{"compound": "AsF5", "space_group": "P63/mmc", "system": "scheme: MBD, parts: molecules", "experiment": "volume 15.42 Å³/atom (diffraction)", "method": "PBE+MBD", "PBE+MBD volume per atom [Å3/atom]": 16.14, "crystal lattice energy calculated with MBD-corrected PBE [kJ/mol]": 29.3}